compound; space group; case; theory; remark; calculated band gap [eV]; experiment
ordered AgIn0.5Ga0.5Se2; I-4; +2.4% biaxial strain in the (110) plane; PBEsol; doubtful: the gap is so narrow that the bands may be crossed or inverted; 0.08; unstrained AgIn0.5Ga0.5Se2 (alloy, I-42d): band gap 1.4 eV (optical transmission edge)
BiNaS2; R-3m; -1.5% biaxial strain in the (0001) plane, other dimensions held; HSE06@PBE; -; 2.15; BiNaS2 (alloy, Fm-3m): band gap 1.4 eV (nanostructure, optical absorption)
CoPd; R-3m; +2% uniaxial strain along [0001], other dimensions held; PBE; -; 0.00; unstrained Pd0.5Co0.5 (alloy): band gap 0 eV (metallic, no gap)
Bi2GeSnTe5; R3m; -0.5% biaxial strain in the (0001) plane; HSE06; doubtful: the gap is so narrow that the bands may be crossed or inverted; 0.08; -
Ga2NP; P3m1; -3% biaxial strain in the (0001) plane, other dimensions held; revPBE; -; 0.00; -
TiPtCuAl3; Amm2; at 6 GPa; PBE+SOC; -; 0.00; -
AlBN2; P3m1; -1% uniaxial strain along [11-20]; GW (G0W0@PBE); -; 5.48; -
BaF4Mg; P4/mmm; -; PBE; -; 5.09; BaF4Mg (Cmc21): optical gap 9.5 eV (absorption onset from transmission and excitation spectra)